- O5 W2 (P-1): r2SCAN meta-GGA computed band gap 0.00 eV
- Ti2TaGeC2 (P63/mmc): r2SCAN meta-GGA computed band gap 0.00 eV
- Al2Si8C9O (Pmc21): HSE06 hybrid DFT computed band gap 3.23 eV
- α-quartz SiO2 (P3221): GW (G0W0 from r²SCAN) computed band gap 9.75 eV; vs experiment: band gap 8.6 eV (XPS valence edge plus core-level electron energy loss onset)